First-principles data

Compound & Space group & Case & lab value & Theory & Remark & Cell volume per atom [Å³ per atom] \\
\hline
La$_{3}$Ir$_{7}$Pd$_{2}$ & R-3m & - & - & PET-OMat-S (machine-learned potential) & - & 18.8 \\
Sr$_{2}$ZnPBi & Cmc2$_{1}$ & under 4 GPa & - & DFT (r2SCAN) & - & 26.9 \\
K$_{3}$NaAu$_{2}$As$_{2}$ & Pm & under 2 GPa & - & PET-OMAD-S (machine-learned potential) & - & 25.2 \\
Rb$_{3}$TcH$_{6}$ & Fm-3m & - & - & BLYP & - & 19.0 \\
ordered Sn$_{0.5625}$Si$_{0.4375}$ & P3m1 & - & - & DFT (PBEsol) & - & 27.7 \\
Hg2Zn5S7 & I-4m2 & -2% biaxial strain in the (001) plane & - & PET-MAD-S 1.6+D3(BJ) (machine-learned potential) & - & 20.6 \\
NiTlSe & C2/m & - & - & DFT (r2SCAN) & - & 22.5 \\
ordered Mg$_{0.375}$Hg$_{0.625}$S & R3m & under 3 GPa & - & hybrid DFT (HSE06) & - & 23.6 \\
CdNi$_{2}$ & Pnma & - & - & DFT (r2SCAN) & - & 13.2 \\
ScVMo$_{4}$ & C2/m & - & - & PET-OMat-S (machine-learned potential) & - & 16.0 \\
SrPdP$_{2}$O$_{6}$ & R3 & - & - & rSCAN & - & 15.8 \\
chalcopyrite CuInSe2 & I-42d & - & volume = 24.24 Å³/atom (diffraction) & DFT (PBEsol) & - & 24.1 \\
AlBN2 & Pmm2 & at 8 GPa & - & r²SCAN+rVV10 & - & 9.4 \\
Rb$_{2}$Na$_{2}$Cu$_{2}$SbP & Pm & - & - & DFT (r2SCAN) & - & 26.6 \\
Ag$_{3}$CuIn$_{4}$Te$_{8}$ & P-4 & - & - & DFT (PBEsol) & - & 32.1 \\
Ag$_{2}$In$_{4}$BiSbSe$_{4}$ & C222 & - & - & DFT (r2SCAN) & - & 30.9 \\
NbSn$_{4}$S$_{6}$Se$_{4}$ & P3m1 & - & - & BEEF-vdW & - & 26.1 \\
Ta$_{2}$SnO$_{6}$ & C2/m & (001) in-plane biaxial strain of -1.6% & unstrained Ta2SnO6 (Cc): volume = 12.85 Å³/atom (diffraction) & DFT (PBEsol) & - & 14.1 \\
SbAuF$_{6}$ & R-3 & - & - & DFT (PBEsol) & - & 16.5 \\
BaIrF6 & R-3m & -1.5% uniaxial strain along [11-20] & unstrained BaIrF6 (R-3): volume = 14.38 Å³/atom (293 K, diffraction) & DFT (PBEsol) & - & 14.5 \\
ordered Cs$_{1.5}$K$_{1.5}$As & R-3m & - & - & DFT (PBEsol) & - & 49.2 \\
Cd$_{3}$ZnS$_{2}$Te$_{2}$ & R3m & (0001) in-plane biaxial strain of -0.5% & - & PET-MAD-S 1.6 (machine-learned potential) & - & 28.2 \\
MoCl$_{3}$ & Pm-3m & - & MoCl3 (C2/c): volume = 22.32 Å³/atom (diffraction) & DFT-LDA & - & 25.5 \\
Nb$_{2}$Pt$_{5}$Al & Pmmm & - & - & DFT (r2SCAN) & - & 15.7 \\
La$_{10}$Ag$_{8}$ZnPt & I4/mmm & - & - & DFT (PBEsol) & - & 26.0 \\
ScRuIn5 & P4/mmm & - & - & vdW-DF2 & - & 25.2 \\
MoPtSi & Cmmm & - & - & SevenNet-l3i5 (machine-learned potential) & doubtful: it relaxed to a cell whose proportions differ from the given one's by over 8% & 14.6 \\
Zn$_{2}$Pb$_{3}$SnS$_{6}$ & P3m1 & - & - & DFT (PBEsol) & - & 21.9 \\
C54 TiGe$_{2}$ & - & - & volume = 15.97 Å³/atom (diffraction) & optB88-vdW & - & 16.2 \\
Hf3Sn3S2Se10 & Cm & - & - & rev-vdW-DF2 & - & 25.4 \\
Cu$_{5}$AgP & P4/mmm & - & - & PET-OMat-S (machine-learned potential) & - & 13.5 \\
IrCo$_{6}$Ag$_{5}$ & Cmmm & - & - & DFT (r2SCAN) & - & 14.2 \\